DFT results

compound & symmetry & case & experiment & functional & remark & E$_{f}$ [eV/atom] \\
\hline
3R-NbS2 & R3m & - & NbS2 (phase not stated): formation enthalpy = -356 kJ/mol, or -1.23 eV/atom (298.15 K) & LDA & doubtful: it includes the strain energy of another functional's geometry & -1.22 \\
Ba4F4BrClI2 & I4mm & - & - & PBEsol & - & -3.14 \\
ordered TiNiGe$_{0.5}$Si$_{0.5}$ & P2$_{1}$/m & - & - & r2SCAN & - & -0.79 \\
CoAgCu$_{2}$Al$_{6}$ & P3m1 & - & - & PET-OMat-S (machine-learned potential) & - & -0.24 \\
ordered In$_{0.5}$Ga$_{0.5}$S & Pmn2$_{1}$ & - & - & PBE & doubtful: it includes the strain energy of another functional's geometry & -0.51 \\
1T-NbSe$_{2}$ & P-3m1 & - & - & PET-MAD-S 1.6 (machine-learned potential) & doubtful: it includes the strain energy of another functional's geometry & -0.93 \\
B2 MgDy & - & - & - & PBEsol & - & 0.08 \\
CoNiAsSb & P3m1 & - & - & LDA & doubtful: it includes the strain energy of another functional's geometry & -0.30 \\
rutile-type NiF$_{2}$ & - & - & formation enthalpy = -651 kJ/mol (298 K, thermochemical tables) & WC & doubtful & -1.51 \\
ScTi$_{3}$N$_{4}$ & Cmmm & - & - & PET-OMat-S (machine-learned potential) & - & -1.83 \\
TiNbSi$_{4}$ & F222 & - & - & AM05 & doubtful: it includes the strain energy of another functional's geometry & -0.71 \\
TiNb$_{5}$C$_{3}$N$_{3}$ & Cm & - & - & LDA & doubtful: it includes the strain energy of another functional's geometry & -1.13 \\
ordered Al$_{0.75}$In$_{0.25}$GaO$_{3}$ & P-3m1 & - & - & PBEsol & doubtful: it includes the strain energy of another functional's geometry & -2.14 \\
Ta3NbW4 & Pmmm & - & - & optB88-vdW & - & -0.09 \\
CuClBr & Cm & sheet, 1 layer & - & PBE+D3(BJ) & - & -0.43 \\
NiAs-type PtSn & P6$_{3}$/mmc & - & formation enthalpy = -117.2 kJ/mol (298 K, direct calorimetry) & optB88-vdW & doubtful: it includes the strain energy of another functional's geometry & -0.42 \\